Computed values

compound  space group  system  theory  volume [Å³ per atom]  experiment
Cu5Nb  F-43m  P = 6 GPa  PET-OMat-S (machine-learned potential)  12.5  -
In3Ga2As5  I-4m2  -  PET-OMAD-S (machine-learned potential)  26.0  -
Ba2AlTaO6 (barium aluminum tantalate)  Fm-3m  -  PBEsol  12.5  -
Y2MgB6  P6/mmm  -  r2SCAN+SOC  11.4  -
Au3Rh  Pm-3m  -  r2SCAN  16.6  -
Al4PAsSb2  P3m1  -  r2SCAN+D3(BJ)-ATM  25.1  -
BiPb4  P-3m1  -  r2SCAN  31.3  -
W3VCN3  Pmm2  -  PET-OMat-S (machine-learned potential)  10.0  -
IrCoLaGe2  I-4m2  -  HSE06  17.8  -
zinc-blende mercury sulfide  -  -  vdW-DF-C09  25.8  volume 25.05 Å³/atom (diffraction)
CaSc2TiO6  R3  -  MACE-MPA-0 (machine-learned potential)  12.2  -
Rh2Mn2Ca2As3P  C2  -  r2SCAN+rVV10  16.7  -
Ba4BiAsO8  Cmmm  -1.5% uniaxial strain along [100]  r2SCAN  16.6  -
Sn2GeSiO8  Cmmm  -  PBEsol  10.3  -
chalcopyrite In0.5Ga0.5P  -  -  r2SCAN  22.8  -
MnVRb2F6  Fm-3m  -  r2SCAN  14.8  -
CuS  Pmmn  -  r2SCAN+D3(BJ)  16.9  CuS (P63/mmc): volume 17.04 Å³/atom (diffraction)
ordered Rb0.5Na0.5Br  R-3m  -  PET-OMat-S (machine-learned potential)  34.8  -
PbGe3Se2Te2  Cm  -  PET-OMat-S (machine-learned potential)  28.1  -
Ni2HfMg  Fm-3m  -  HSE06  14.8  -
In4YAs5  I-4m2  -  LDA  28.5  -
AlRu3Ta2  P4/mmm  -  SevenNet-l3i5 (machine-learned potential)  15.2  -
ZnSiO3 (zinc metasilicate)  R3c  -  r2SCAN  8.4  ZnSiO3 (C2/c): volume 11.05 Å³/atom (diffraction)
AgCu5  P4/mmm  at 20 GPa  r2SCAN  11.2  -